Calculated properties

compound  space group  case  functional  remark  result  experiment
InO3Sc  P63/mmc  (0001)-plane biaxial strain: +1.5%  PBEsol  -  energy relative to the unstrained structure 5.888 meV per atom; average in-plane stress (tensile positive) 5.120 GPa  -
F3Lu  P-3m1  -  PBE  -  electron band mass 0.52 m₀  -
TiSiO4  P-6m2  +1% uniaxial strain along [1-100]  PET-OMAD-S (machine-learned potential)  -  lowest optical-branch frequency at the BZ center (negative for an imaginary mode) 10.03 cm-1  -
VMoGe2Si2  F222  -  PET-OMat-S (machine-learned potential)  -  bulk modulus B 163 GPa  -
PtNi  R-3m  -  r²SCAN  -  net magnetic moment μ 0.5 μ_B/atom  PtNi (disordered, Fm-3m): saturation moment per atom = 0.25 μB (disordered, vibrating sample magnetometer)
ordered In0.5Ga0.5Sb  P3m1  (0001)-plane biaxial strain: +2%, cell clamped out of plane  CHGNet 0.3.0 (machine-learned potential)  -  lowest optical-branch frequency at the BZ center (negative for an imaginary mode) 25.70 cm-1  -
ordered GeS0.5Se0.25Te0.25  Pm  (001)-plane biaxial strain: +1%  rev-vdW-DF2  -  V/N 24 Å^3/atom  -
Br2Cr2OTe  Pmm2  -  rev-vdW-DF2  -  formation energy per atom -0.7 eV per atom  -
BN2Sb  Pmmn  under 1.5 GPa  rev-vdW-DF2  -  mean density of states in a window of roughly ±0.2 eV centred on E_F 0.270 states/eV per atom  -
Al5Ti3  Pmmm  -  PBE  -  V/N 16 Å^3/atom  -
As6GaIn5  P-4m2  -  PBEsol  -  lowest optical-branch frequency at the BZ center (negative for an imaginary mode) 40.28 cm-1  -
GaInMn3O6  Cm  -  PBE+U  -  largest local spin magnetic moment μ_spin 4.560 μB  -
Mn3O6Te  R-3  (11-20)-plane biaxial strain: -2.25%  HSE06  not the ground state  calculated bandgap 2.0 eV  Mn3O6Te (R-3): optical gap = 2.6 eV (from a plot for an indirect gap, at room temperature, by diffuse reflectance, on a powder)
alpha-quartz GeO2  P3221  -  HSE06@PBE  -  calculated bandgap 5.0 eV  band gap = 6.6 eV (hexagonal, quartz type)
Al16Mn7Y6  I4/mmm  -  PBE  -  formation energy per atom -0.3 eV per atom  -
BiSbTl2  P4/mmm  -  PBE+D3  -  calculated bandgap 0.0 eV  -
IrMn3  P63/mmc  (10-10)-plane biaxial strain: +2.4%  PBE  -  mean density of states in a window of roughly ±0.2 eV centred on E_F 1.155 states/eV per atom; energy relative to the unstrained structure 22.59 meV per atom; average in-plane stress (tensile positive) 12.44 GPa  -
4H-CSi  -  starting from the P63mc structure  r2SCAN+rVV10  doubtful: it includes the strain energy of another functional's geometry  formation energy per atom -0.4 eV per atom  formation enthalpy = -66.6 kJ/mol (4H)
GeMgN2  P21/c  (010)-plane biaxial strain: -1%  RPBE  -  V/N 13 Å^3/atom  -
L12 FeNi3  Pm-3m  -  r²SCAN  -  V/N 11 Å^3/atom  volume = 11.14 Å³/atom (diffraction)
InS  Fm-3m  -  PET-OMAD-S (machine-learned potential)  doubtful: it includes the strain energy of another functional's geometry  formation energy per atom -0.5 eV per atom  InS (Pnnm): formation enthalpy = -138.1 kJ/mol (298.15 K)
AlGa5P6  P3m1  -  PBEsol  -  density ρ 3.855 g/cm^3; average nearest-neighbor distance 2.354 Å; unit-cell parameter a 3.837 Å; c-axis lattice parameter 18.97 Å; mean distance d_avg of the 4 nearest atoms from the P site 2.357 Å  -
NiRu  R-3m  -  LAK  -  V/N 13 Å^3/atom  -
Ti4Si3Ge  P2/m  at 15 GPa  LAK  -  mean density of states in a window of roughly ±0.2 eV centred on E_F 0.480 states/eV per atom  -